First-principles data

BLaMnO4 (space group No. 62) / DFT-r2SCAN / calculated band gap 2.55 eV
Mg3ZnTe4 (space group P-43m) / HSEsol / formation energy -0.90 eV per atom
Li2Ca (space group P6/mmm) / DFT-PBE / formation energy 0.05 eV per atom; vs lab value: Li2Ca (P63/mmc): formation enthalpy = -8.701 kJ/mol (solution calorimetry in liquid Sn)
CaHg2 (space group No. 139) / DFT-r2SCAN / magnetic moment 0.00 μB per atom
double perovskite bismuth iron chromium oxide / DFT-r2SCAN / formation energy -1.65 eV per atom
Fe12N4Zn (space group No. 204) / DFT-r2SCAN / largest atomic moment 2.68 μB / magnetisation 0.73 T / size of the spin polarisation at Fermi level 36 % / lead of parallel spins over the best other order -32 meV per magnetic atom
K3Mn2P2F (space group P4/nmm) / DFT-r2SCAN / volume 22.5 Å³ per atom
hexagonal diamond tin / DFT-r2SCAN / formation energy 0.02 eV per atom; vs lab value: Sn (grey tin, Fd-3m): formation enthalpy = -2.09 kJ/mol (298 K, relative to white tin)